First-principles data

| formula | space group | system | method | result | measured |
|---|---|---|---|---|---|
| LiGaO2 | I41/amd, No. 141 | - | PBEsol | lowest ω_opt(Γ) (< 0 if imaginary) 172.8 1/cm; average lattice thermal conductivity at 300 K 8.768 W/m-K; 300 K lattice thermal conductivity (LTC) transverse to the c axis 8.877 W/m-K; isotopically pure lattice thermal conductivity κ_pure at 300 K, averaged over x, y and z 8.805 W/m-K | LiGaO2 (Pna21): thermal conductivity = 17 W/(m K) (single crystal, 295 K, 3-omega) |
| AgF | P63/mmc | +1.2% biaxial strain in the (0001) plane | PET-OMat-S (machine-learned potential) | lowest ω_opt(Γ) (< 0 if imaginary) 50.15 1/cm | - |
| IrPtGeSi | Pmn21, No. 31 | - | PET-OMat-S (machine-learned potential) | lowest ω_opt(Γ) (< 0 if imaginary) 60.61 1/cm | - |
| Ga4NP2As | Cm | +2.4% biaxial strain in the (001) plane | SevenNet-0 (machine-learned potential) | lowest ω_opt(Γ) (< 0 if imaginary) 62.05 1/cm | - |